monoclinic GaTe (C2/m) was studied in GLLB-SC, where its calculated bandgap equals 1.61 eV. When it is measured, the band gap is 1.66 eV (monoclinic layered, photoluminescence).
Within PBE, the (110) Au$_{2}$Cs$_{2}$Br$_{3}$Cl$_{3}$ surface (Fmm2, no. 42) (16.1 Å thick film) is found to have a distance between the top and bottom atomic planes of the slab of 15.29 Å.